Simulation summary

CSe2 (space group P42/mnm) (at 1.5 GPa) was studied in optB88-vdW, where its computed energy band gap equals 1.60 eV.

Within WC, Zr3Hf5Si8 (space group Pm) (with the lattice vectors of Zr3Ti5Si8) is found to have a computed energy band gap of 0.00 eV.

Within HSE06+D3, C4H9N5 (space group C2/c) ((001) plane strained biaxially by -1.5%, remaining dimensions unchanged) is found to have a computed energy band gap of 6.95 eV.

Within M06-SX, Cs2Cu2Cd2Se3S (space group Cm) (uniaxial strain ε = +1.5% along [100]) is found to have a computed energy band gap of 3.06 eV.

In4Sn4SbP3 (space group P-43m) was studied in HSE, where its computed energy band gap equals 0.00 eV.

Tl2PdF3I (space group Amm2) (with the lattice vectors of Cs2PdF3I) was studied in GGA-PBEsol, where its computed energy band gap equals 0.67 eV.

Within DD-RSH-CAM, CsTaBr6 (space group C2/m) is found to have a computed energy band gap of 4.41 eV.

Within r²SCAN, CrPd6Au2 (space group C2/m) (remark: not the ground state) is found to have a computed energy band gap of 0.00 eV.

Within r2SCAN+rVV10, Zr2STe3 (space group P-3m1) is found to have a computed energy band gap of 0.00 eV.

TiSnO4 (space group I-4m2) was studied in HSE, where its computed energy band gap equals 3.93 eV.

wurtzite-kesterite Ag2ZnSiS4 (external pressure of 3 GPa) was studied in GGA-PBEsol, where its computed energy band gap equals 1.81 eV. In experiments on Ag2ZnSiS4 (monoclinic, Pc) at ambient pressure, the band gap is 3.28 eV (direct).

Sn3GeSi10 (space group R3m) was studied in r²SCAN, where its computed energy band gap equals 0.24 eV.

Within ωB97X, SrHOBr (space group P63mc) is found to have a computed energy band gap of 10.14 eV.

Within r²SCAN, TaAlGe (space group Cmcm) is found to have a computed energy band gap of 0.00 eV.

Mg2Ga (space group P-62c) (external pressure of 8 GPa) was studied in HSE, where its computed energy band gap equals 0.00 eV.

Zr2HfCu3 (space group P4/mmm) was studied in HSEsol, where its computed energy band gap equals 0.00 eV.

Within GGA-PBEsol, R-diniobium pentoxide (space group C2/m) (-1.5% isotropic strain within the (100) plane) is found to have a computed energy band gap of 2.08 eV. Measurements on Nb2O5 (phase not stated) find a band gap of 3.4 eV (n-type).

GaS (space group R-3m) was studied in HSE06+D3, where its computed energy band gap equals 2.59 eV. Experiment gives GaS (3-layer polytype, R-3m) a band gap of 2.55 eV (film, room-temperature photoluminescence).

Zr4InBi (space group Cmmm) was studied in revTPSS, where its computed energy band gap equals 0.00 eV.

Within WC, ScTaO4 (space group Cmmm) (+2% uniaxial strain along [010], other dimensions held) is found to have a computed energy band gap of 2.61 eV.

IrPt2AgO6 (space group R3) was studied in MN12-SX, where its computed energy band gap equals 0.84 eV.

Ba2Nb5O9 (space group P4/mmm) ((001) plane strained biaxially by +3%, remaining dimensions unchanged) was studied in HSE, where its computed energy band gap equals 0.00 eV.

calcium dihydride (space group Fm-3m) was studied in r2SCAN0, where its computed energy band gap equals 2.00 eV.

Within HSE06+D3, Ga7AlSe5S3 (space group P3m1) (+0.75% isotropic strain within the (0001) plane) is found to have a computed energy band gap of 2.07 eV.